First-principles data

Na2LaSbS4 in Imma / HSE06 / computed bandgap energy: 2.10 eV
Bi2MgHfO6 in R3 / r2SCAN / r2SCAN gap without SOC: 3.54 eV
BaIn<sub>4</sub>Ga in Cmcm / r2SCAN / modulus of rigidity (G): 8.7 GPa / Young modulus: 24.2 GPa / transverse contraction ratio: 0.39 / theoretical density: 6.60 g/cc / incompressibility K: 38.3 GPa / universal anisotropy factor A<sub>U</sub>: 1.6
Ni<sub>6</sub>IrCu<sub>2</sub> in C2/m / r2SCAN / magnitude of m<sub>s</sub>(Ir) with SOC: 0.33 μB / total spin magnetic moment with spin-orbit coupling: 3.85 μB per formula unit
Pd<sub>6</sub>PtCu<sub>2</sub> in P4<sub>2</sub>/mnm / r2SCAN / avg. Bader vol. (Pd): 15.0 Å3 / avg. Bader vol. (Pt): 17.0 Å3 / avg. Bader vol. (Cu): 11.0 Å3
L12 lanthanum tristannide / r2SCAN / B<sub>0</sub>: 59 GPa; vs observed: bulk modulus = 51.5 GPa (295 K, from elastic constants of the neutron phonon dispersion)
Ca3Hf3MoN8 in R-3m / r2SCAN / avg. Bader vol. (Ca): 11.8 Å3 / avg. Bader vol. (Hf): 10.7 Å3 / avg. Bader vol. (Mo): 9.6 Å3 / avg. Bader vol. (N): 15.3 Å3
Rb<sub>2</sub>NaNp<sub>3</sub>O<sub>12</sub> in R-3m / r2SCAN shifted to the HSE06 gap+SOC / computed optical absorption onset relative to E<sub>g</sub>: 0.21 eV / direct-transition absorption onset at α = 10 × 10⁴ cm⁻¹: 2.98 eV / α at 589 nm (direct transitions only): 0.00 per μm / theoretical maximum power conversion efficiency of a 0.5 μm thick solar cell from direct absorption: 11.7 %
CaPd<sub>3</sub>Al<sub>2</sub> in P6/mmm / r2SCAN / electronic DOS at the Fermi energy: 0.23 per eV per atom
SrIr<sub>3</sub>Ga<sub>4</sub> in P4/mmm / r2SCAN / number of 5d electrons per iridium atom in filled states: 8.2 / centroid of the occupied Ir 5d PDOS (E<sub>F</sub> = 0): -2.84 eV / number of 4s electrons per gallium atom in filled states: 1.1 / centroid of the occupied Ga 4s PDOS (E<sub>F</sub> = 0): -6.90 eV / number of 4p electrons per gallium atom in filled states: 2.0 / centroid of the occupied Ga 4p PDOS (E<sub>F</sub> = 0): -3.87 eV
NaH<sub>3</sub> in C2/m / r2SCAN+rVV10 / V/N: 13.3 Å³ per atom
Rb<sub>3</sub>VF<sub>6</sub> in C2/m / r2SCAN+U / avg. Bader vol. (Rb): 26.1 Å3 / avg. Bader vol. (V): 7.7 Å3 / avg. Bader vol. (F): 16.4 Å3
MgHfSb in P4/nmm / r2SCAN / intraband plasma frequency: 3.18 eV / r.m.s. Fermi speed: 6.14 ×10⁵ m/s / resistivity–mean free path product (ρλ): 30.8 ×10⁻¹⁶ Ω m² / minimum plasma energy ħω_p: 1.12 eV / Drude plasma energy (maximum over directions): 3.82 eV / ρ × λ (best axis): 21.6 ×10⁻¹⁶ Ω m²
C<sub>6</sub>H<sub>16</sub>CdN<sub>2</sub>O<sub>11</sub> in C2/c / r2SCAN+rVV10 / m*<sub>h</sub>,a: 10 mₑ
TaW<sub>2</sub> in Cmcm / r2SCAN / nearest-neighbour spacing d(W–W): 2.71 Å / d<sub>NN</sub>(Ta–W): 2.77 Å
LaNi<sub>2</sub>Sn<sub>2</sub> in P2<sub>1</sub>/m / r2SCAN / L* (CIELAB colour): 72 / a* coordinate in CIELAB color space: 0.00 / color parameter b*: 4 / chroma (C*<sub>ab</sub>): 4
Y<sub>2</sub>MgRuC in P4/mmm / r2SCAN / modulus of rigidity (G): 64.1 GPa / Young modulus: 160 GPa / transverse contraction ratio: 0.25 / theoretical density: 5.27 g/cc / incompressibility K: 101 GPa / universal anisotropy factor A<sub>U</sub>: 1.4
Sc<sub>4</sub>Ni<sub>5</sub>Al in P4/mmm / r2SCAN / small-sphere absorption in water over the 400–700 nm range: 20 μm²/μm³ / small-sphere absorption in water over the 700–1350 nm range: 8.9 μm²/μm³
MgW<sub>4</sub>O<sub>12</sub> in P1 / r2SCAN+U / V/N: 12.4 Å³ per atom
Li2MnInS4 in P2/m / r2SCAN / E<sub>f</sub>: -1.09 eV atom⁻¹
Y<sub>2</sub>Ni<sub>7</sub>Zn<sub>3</sub> in P2/m / r2SCAN / imaginary part of the interband dielectric function at 3 eV: 10 / imaginary part of the interband dielectric function at 5 eV: 5.6
MgGaAlGe in Pm / HSE06 / computed bandgap energy: 0.00 eV
BaCaMgBr<sub>6</sub> in P-31c / r2SCAN+rVV10 / CBM effective mass: 0.41 mₑ
NH<sub>4</sub>NO<sub>3</sub> in P-42<sub>1</sub>m / r2SCAN+rVV10 shifted to the HSE06 gap / long-wavelength refractive index: 1.60 / electronic dielectric constant: 2.57 / index of refraction n for 589 nm light: 1.62 / long-wavelength birefringence: 0.149 / Δn(589 nm): 0.159 / Abbe value: 45; vs observed: refractive index = 1.585 (tetragonal, at 589 nm, greatest principal value)
La<sub>3</sub>Mg<sub>2</sub>Pd<sub>4</sub> in C2/m / r2SCAN / width of the hyperbolic frequency range: 0.00 eV / mean ε2 over 800–2500 nm (interband only, no Drude term): 39
CsTmZnSe<sub>3</sub> in Cmcm / r2SCAN+rVV10 shifted to the HSE06 gap / long-wavelength refractive index: 2.29 / electronic dielectric constant: 5.25 / index of refraction n for 589 nm light: 2.41 / long-wavelength birefringence: 0.114 / Δn(589 nm): 0.144 / Abbe value: 14
FrClF<sub>3</sub> in I4/mmm / r2SCAN shifted to the HSE06 gap / direct-transition absorption onset at α = 1 × 10⁴ cm⁻¹: 4.66 eV / computed optical absorption onset relative to E<sub>g</sub>: 0.02 eV / direct-transition absorption onset at α = 10 × 10⁴ cm⁻¹: 4.66 eV / α at 589 nm (direct transitions only): 0.00 per μm / theoretical maximum power conversion efficiency of a 0.5 μm thick solar cell from direct absorption: 0.0 %
Pd<sub>6</sub>Zn<sub>5</sub>Al in Immm / r2SCAN / resistivity × MFP, worst axis: 15.7 ×10⁻¹⁶ Ω m²
TlPb<sub>2</sub>YBr<sub>8</sub> in P2/m / r2SCAN+rVV10 / energy above the hull (EAH): 63 meV per atom / cohesive energy: 3.41 eV atom⁻¹ / theoretical density: 5.17 g/cc / formation enthalpy with spin-orbit coupling: -1.286 eV atom⁻¹
ScCrO3 in Pnma / r2SCAN+U shifted to the HSE06 gap / index of refraction along a at a wavelength of 589 nm: 2.25 / RI at 589 nm (along b): 2.19 / refractive index n<sub>c</sub> at 589 nm: 2.22
SrLa4Se5 in I4/mmm / r2SCAN+rVV10 / ħω_p (intraband, unscreened): 4.37 eV / minimum principal-axis bare plasma energy ħω_p,min: 3.30 eV / lowest bulk plasmon energy: 11.39 eV / opaque-surface solar absorptance α<sub>sol</sub>: 49 % / T<sub>vis</sub> of a 10 nm film: 73 % / width of the hyperbolic frequency range: 0.00 eV
Hf<sub>3</sub>Pt<sub>12</sub>In in P4/mmm / r2SCAN / resistivity × MFP, worst axis: 38.2 ×10⁻¹⁶ Ω m²